Computed values

Task: estimate the GGA-PBE result for ScCu<sub>2</sub> (No. 139) ((001)-plane biaxial strain: +1.6%, cell clamped out of plane).
Answer: lowest q = 0 optical phonon frequency ν<sub>opt</sub> (minus sign if imaginary) 136.8 cm⁻¹

Q: What does MACE-MPA-0 (machine-learned potential) give for AuCuFe<sub>2</sub>P<sub>2</sub> (No. 115)?
A: The lowest q = 0 optical phonon frequency ν<sub>opt</sub> (minus sign if imaginary) is -100.7 cm⁻¹.

Task: estimate the GGA-PBE result for chalcopyrite copper gallium diselenide ((001) biaxial strain, ε = +1.5%).
Answer: lowest q = 0 optical phonon frequency ν<sub>opt</sub> (minus sign if imaginary) 61.98 cm⁻¹

Task: estimate the PW91 result for InAlP<sub>2</sub> (No. 115) ((001)-plane biaxial strain: +1.6%, cell clamped out of plane).
Answer: lowest q = 0 optical phonon frequency ν<sub>opt</sub> (minus sign if imaginary) 103.6 cm⁻¹

Q: What does GGA-PBEsol give for CdZnIn<sub>4</sub>O<sub>8</sub> (No. 216)?
A: The lowest q = 0 optical phonon frequency ν<sub>opt</sub> (minus sign if imaginary) is 76.75 cm⁻¹ and the birefringence n<sub>∥</sub> − n<sub>⊥</sub> relative to the optic axis is 0.000.

Task: estimate the PET-OMat-S (machine-learned potential) result for BaPbMn<sub>2</sub>O<sub>6</sub> (No. 187).
Answer: lowest q = 0 optical phonon frequency ν<sub>opt</sub> (minus sign if imaginary) -63.85 cm⁻¹

Task: estimate the EAM (force field) result for TiW<sub>2</sub> (No. 69).
Answer: lowest q = 0 optical phonon frequency ν<sub>opt</sub> (minus sign if imaginary) 100.3 cm⁻¹

Task: estimate the r²SCAN result for InGa<sub>2</sub>As<sub>2</sub>Sb (No. 119).
Answer: lowest q = 0 optical phonon frequency ν<sub>opt</sub> (minus sign if imaginary) 58.56 cm⁻¹

Q: What does PET-OMAD-S (machine-learned potential) give for CuMgS<sub>2</sub> (No. 12)?
A: The lowest q = 0 optical phonon frequency ν<sub>opt</sub> (minus sign if imaginary) is 107.8 cm⁻¹.

Q: What does GGA-PBEsol give for β-Si3N4 (P63/m) (started as P63/m)?
A: The lowest q = 0 optical phonon frequency ν<sub>opt</sub> (minus sign if imaginary) is 174.0 cm⁻¹ and the direction-averaged optical dielectric constant is 4.311.
In experiments on it, the electronic permittivity is 4.

Q: What does r²SCAN give for BaB6 (Pm-3m) (+3% biaxial strain in the (111) plane)?
A: The lowest q = 0 optical phonon frequency ν<sub>opt</sub> (minus sign if imaginary) is 157.3 cm⁻¹.

Q: What does PET-OMat-S (machine-learned potential) give for CuPt-ordered Ga<sub>2</sub>PAs (No. 160) ((11-20)-plane biaxial strain: +1.5%, cell clamped out of plane)?
A: The lowest q = 0 optical phonon frequency ν<sub>opt</sub> (minus sign if imaginary) is 68.70 cm⁻¹.